First-principles data

CrVO4-type PVO₄ (space group Cmcm), magnetic moments reversed on every other (001) plane by DFT-r2SCAN → unit cell dimension a 5.254 Å, cell parameter along the b axis 7.812 Å, lattice constant c 6.257 Å, mass density 3.774 g/cm3, average distance from each atom to its closest neighbor 1.599 Å [experimental value: PVO4 (Cmcm): a = 5.232, b = 7.774, c = 6.285 Å (X-ray diffraction, on the paper's own axes)]
TiAsCl (space group P3m1) by PET-OMAD-S+D3(BJ) (machine-learned potential) → incompressibility 31 GPa
Sc₃InAlN₅ (space group Imm2), biaxial ε_∥ = -1.5%, (001) plane by DFT-PBE → maximum first-shell bond length around indium 2.314 Å, strain perpendicular to the (001) plane 0.807 %
PbZn₄S₅ (space group I-4m2) by DFT (LDA) (remark: without LO-TO splitting) → highest optical phonon frequency at Γ 335 1/cm
MoAl (space group Cmmm) by DFT-PBEsol → mass density 6.837 g/cm3, average distance from each atom to its closest neighbor 2.679 Å, unit cell dimension a 3.279 Å, cell parameter along the b axis 4.299 Å, lattice constant c 4.237 Å, average distance from the Al site to its 14 nearest neighbors 2.868 Å
Zr2N2O (space group P21/m), -3% biaxial strain in the (001) plane by PET-MAD-S 1.6 (machine-learned potential) → average volume per atom 12.3 A^3/atom
In₂PAs (space group R3m), biaxial ε_∥ = -3%, (0001) plane by DFT-PBEsol → average volume per atom 25.7 A^3/atom
WN (space group P6₃/mmc) by DFT-PBEsol → mass density 16.48 g/cm3, average distance from each atom to its closest neighbor 2.177 Å, unit cell dimension a 2.827 Å, lattice constant c 5.760 Å, average distance from the W site to its 6 nearest neighbors 2.177 Å [experimental value: WN (hexagonal, P-6m2): density = 15940 kg/m³]
HfTa2C2Si (space group P-3m1), at 5 GPa by LAK → electronic density of states near the Fermi level (within about 0.2 eV) 0.529 states/eV per atom
YIn₂AlN₄ (space group I-4m2) by DFT-r2SCAN (remark: doubtful) → directionally averaged hole effective mass (harmonic mean) 1.155 m_e
cubic RbCdCl3 (space group Pm-3m) by PET-OMAD-S (machine-learned potential) → average volume per atom 27.7 A^3/atom [experimental value: RbCdCl3 (Pnma): volume = 26.90 Å³/atom (diffraction)]
CaMg₇Ge₄ (space group P-43m) by PET-OMAD-S+D3(BJ) (machine-learned potential) (remark: without LO-TO splitting) → highest optical phonon frequency at Γ 312 1/cm
WVS₂Te₂, atomically thin sheet, using the WMoS₂Te₂ cell parameters by DFT-r2SCAN (remark: doubtful) → work function Φ 4.58 eV
W₂Ni (space group I4/mmm) by PET-OMat-S (machine-learned potential) → stiffness matrix element C44 63.24 GPa, VRH Poisson's ratio 0.394
SrRuO₃ (space group C2/m), biaxial ε_∥ = -1%, (100) plane by DFT-PBE → calculated bandgap energy 0.00 eV [experimental value: unstrained SrRuO3 (phase not stated): band gap = 0 eV (metallic, no gap)]
SnSi3C4 (space group Amm2), -1.6% uniaxial strain along [100] by DFT-r2SCAN → electron band mass 0.29 m_e
Zr₃HfO₈ (space group P4/mmm), at p = 3 GPa by r²SCAN+SOC → electron band mass 0.90 m_e
SrCaZr₂O₆ (space group P4/mmm) by PBEsol+U → electron band mass 0.49 m_e
LaFe4P12 (space group Im-3) by DFT-PBE → unit cell dimension a 7.828 Å, mass density 5.081 g/cm3, average distance from each atom to its closest neighbor 2.296 Å [experimental value: a = 7.834 Å (single crystal, 300 K, synchrotron X-ray azimuthal scan), density = 5.08 g/cm³ (X-ray density, X-ray diffraction)]
TlNiO₃ (space group R3c) by DFT-PBE → unit cell dimension a 5.382 Å, lattice constant c 13.32 Å, mass density 9.274 g/cm3, average distance from each atom to its closest neighbor 2.009 Å
NbSn₂S₆ (space group P-3m1) by DFT (LDA) → electronic density of states near the Fermi level (within about 0.2 eV) 0.265 states/eV per atom
MgSiO₃ (space group C2/m), biaxial ε_∥ = +4.5%, (001) plane by HSE06@PBE → calculated minimum direct band gap 5.984 eV [experimental value: unstrained MgSiO3 (enstatite, Pbca): band gap = 8.8 eV (300 K, normal-incidence specular reflectance)]
TaNb₆P₇ (space group R-3m) by DFT-PBE → electronic density of states near the Fermi level (within about 0.4 eV) 0.712 states/eV per atom
BiPSe4 (space group Cm) by SCAN → calculated minimum direct band gap 0.867 eV